In<sub>4</sub>PAsSb<sub>2</sub> in Pmm2, under 3 GPa | r²SCAN+D3(BJ) | cell volume per atom: 29 Å³/atom
Zr2N2Se in P63/mmc, at 8 GPa | HSE | cell volume per atom: 14 Å³/atom
KAlTe<sub>2</sub> in I4/mcm | SG4 | cell volume per atom: 31 Å³/atom
scandium sesquisulfide in R-3, under 2 GPa | MACE-MPA-0 (machine-learned potential) | cell volume per atom: 21 Å³/atom
In<sub>2</sub>AlN<sub>3</sub> in P3m1, -0.5% uniaxial deformation along [0001] | SevenNet-0+D3(BJ) (machine-learned potential) | cell volume per atom: 14 Å³/atom
LaRh in P2<sub>1</sub>/m | BLYP | cell volume per atom: 26 Å³/atom
aluminium, -3.6% uniaxial deformation along [111] | PBEsol+D3 (remark: doubtful: the k-mesh, or the interpolation on it, may be too coarse) | cell volume per atom: 16 Å³/atom [experiment: unstrained Al (Fm-3m): volume 16.60 Å³/atom (diffraction)]
CaAl<sub>2</sub>As<sub>2</sub> in R-3m | SevenNet-0 (machine-learned potential) | cell volume per atom: 24 Å³/atom
AlSnSeS in Ima2 | AM05 | cell volume per atom: 25 Å³/atom
Ti<sub>3</sub>ReNi<sub>2</sub> in P4/mmm, -1.5% uniaxial deformation along [100] | r²SCAN | cell volume per atom: 14 Å³/atom
Ga<sub>3</sub>AlAs<sub>2</sub>Sb<sub>2</sub> in P3m1, -1% equibiaxial strain in (11-20) | PET-MAD-S 1.6 (machine-learned potential) | cell volume per atom: 25 Å³/atom
Zr<sub>4</sub>Fe<sub>2</sub>Ni<sub>2</sub>Bi<sub>3</sub>Sb in C2 | GGA-PBEsol | cell volume per atom: 19 Å³/atom